Calculated properties

When CaMgSi (F4̄3m) is calculated with GGA-PBEsol, the hole conductivity effective mass (directional harmonic mean) is 1.131 m_0, the G_VRH is 31.53 GPa, the Young's modulus E in the Hill approximation is 77.01 GPa, the single-crystal elastic constant C11 is 101.9 GPa and the single-crystal elastic constant C12 is 18.17 GPa. We ran PET-MAD-S 1.6 (machine-learned potential) on In₂SiS (I4̄2d) and found that its ΔH_f is -0.24 eV/atom. Measurements on LaAl (Cmcm) find a density of 5.145 g/cm³ (X-ray density). When LaAl (Pm3̄m) is calculated with r²SCAN, the crystal density is 4.985 g/cc, the mean distance to the closest neighbouring atom is 3.299 Å, the lattice parameter along the a axis is 3.809 Å and the avg. NN distance at the La site (8 neighbors) is 3.299 Å. When LaSc2Ga2 (I4/mmm) is calculated with PET-OMat-S (machine-learned potential) (remark: without LO-TO splitting), the highest optical phonon frequency at Γ is 227 cm^-1. When InO (I4/mmm) is calculated with r²SCAN, the lowest zone-centre optic mode frequency (negative when imaginary) is 136.2 cm^-1, the lattice thermal conductivity (κ_xx + κ_yy + κ_zz)/3 at 300 K is 24.20 W m⁻¹ K⁻¹, the phonon thermal conductivity perpendicular to the c-axis at 300 K is 26.05 W m⁻¹ K⁻¹, the c-axis component of the lattice thermal conductivity tensor at 300 K is 20.51 W m⁻¹ K⁻¹ and the average κ_L at 300 K (isotopically pure) is 24.24 W m⁻¹ K⁻¹. We ran r²SCAN on PdNiAgIn₂ (P3m1) (at a pressure of 4 GPa) and found that its volume change is -3.279 %. When CsKSn₂O₃ (C2) is calculated with r2SCAN+rVV10, the hole conductivity effective mass (directional harmonic mean) is 0.309 m_0. We ran GGA-PBEsol on Zn₄Pt₂GaSi (P6̄m2) (remark: without LO-TO splitting) and found that its highest optical phonon frequency at Γ is 316 cm^-1. When AgCu₃Pt₂ (P3m1) is calculated with SCAN, the average DOS within approximately ±0.2 eV of the Fermi level is 0.329 states/eV per atom. We ran r²SCAN on BaCu₂GeS₃Se (P1) (biaxial ε_∥ = -1%, (100) plane) and found that its lowest zone-centre optic mode frequency (negative when imaginary) is 31.71 cm^-1. We ran LDA on Cd2Pb2P3Sb (C2) and found that its average DOS within approximately ±0.2 eV of the Fermi level is 0.025 states/eV per atom. When Mo₂Si (I4/mcm) (at the lattice parameters of Ta₂Si) is calculated with HSE, the average DOS within approximately ±0.2 eV of the Fermi level is 0.646 states/eV per atom. When Pd₂Zn₃ (P3̄m1) is calculated with HSE03, the lowest zone-centre optic mode frequency (negative when imaginary) is 96.17 cm^-1. When LaYO₃ (P3m1) (biaxial ε_∥ = -2.25%, (0001) plane) is calculated with BLYP, the calculated lowest direct band-gap energy E_dir is 4.551 eV. When Si₇Ge₅P₁₆ (P1) is calculated with r²SCAN (remark: doubtful), the mean clamped-ion dielectric constant is 12.75 and the directionally averaged long-wavelength refractive index is 3.570. When Ca4ZnAg (I422) is calculated with LDA, the average DOS within approximately ±0.4 eV of the Fermi level is 0.848 states/eV per atom. We ran SevenNet-l3i5 (machine-learned potential) on BaMgOS (P6₃mc) and found that its ΔH_f is -2.14 eV/atom. When Zr₂RuRh (Fm3̄m) is calculated with GGA-PBEsol, the ΔH_f is -0.68 eV/atom. When Na₇SbO₆ (R3) is calculated with r²SCAN, the calculated electronic band gap is 2.55 eV. When NaFeI₄ (I4̄) is calculated with rev-vdW-DF2 (remark: not the ground state), the net spin moment is 0.83 μB per atom. When NaAlSe₂ (P3̄m1) is calculated with HSE, the ΔH_f is -1.13 eV/atom. As measured, BaZnO2 (P3121) has a volume of 17.00 Å³/atom (diffraction). When BaZnO₂ (Cmcm) is calculated with LDA, the volume per atom is 14.7 A^3/atom. As measured, unstrained MgSe (zincblende, F-43m) has a band gap of 4.0 eV. When rock-salt MgSe (-2.25% axial strain in the [111] direction) is calculated with PBE0-1/3, the calculated lowest direct band-gap energy E_dir is 4.704 eV. We ran GGA-PBEsol on Mn₂Nb₅ (R3̄m) and found that its lowest zone-centre optic mode frequency (negative when imaginary) is 143.5 cm^-1. In experiments on unstrained ZnGeP2 (I-42d), the smallest direct gap is 2.39 eV (300 K, reflectance spectra). We ran vdW-DF2 on chalcopyrite-type ZnGeP₂ (biaxial ε_∥ = +1%, (110) plane) and found that its calculated lowest direct band-gap energy E_dir is 0.370 eV. Measurements on CaSe (NaCl type, Fm-3m) find a smallest direct gap of 4.9 eV (single crystal, 2 K, direct gap at X point). When CaSe (R3m) is calculated with r²SCAN, the calculated lowest direct band-gap energy E_dir is 3.301 eV. We ran WC on CsC₂N₂Br (R3̄m) and found that its ΔH_f is 0.07 eV/atom. We ran HSE on CdZn₂Se₃ (P31m) (at the lattice parameters of CdZn₂S₃) and found that its calculated lowest direct band-gap energy E_dir is 2.502 eV. We ran r²SCAN on BAl₂N₃ (Cmc2₁) and found that its G_VRH is 168.8 GPa, its Young's modulus E in the Hill approximation is 415.0 GPa, its Voigt-Reuss-Hill Poisson ratio ν_VRH is 0.229, its hardness (Vickers, empirical estimate) is 25.49 GPa and its v_L (polycrystal) is 11.90 km s⁻¹. We ran LDA on SrCa₂As₂ (P3̄m1) and found that its electron band mass is 0.65 m_0. When KAg₂Sb (Fm3̄m) is calculated with AM05, the ΔH_f is 0.07 eV/atom. When TiHfC2 (R-3m) (on the lattice of TiVC2) is calculated with GGA-PBEsol, the average DOS within approximately ±0.2 eV of the Fermi level is 0.133 states/eV per atom, the Drude plasma energy ħω_p averaged over directions is 3.814 eV, the intraband plasma frequency ω_p (E ∥ ab) is 3.746 eV, the Drude plasma energy ħω_p along the c axis is 3.946 eV, the direction-averaged resistivity scaling figure of merit (ρ_0λ) is 23.18 10⁻¹⁶ Ω m² and the bulk resistivity × MFP, basal plane is 24.50 10⁻¹⁶ Ω m².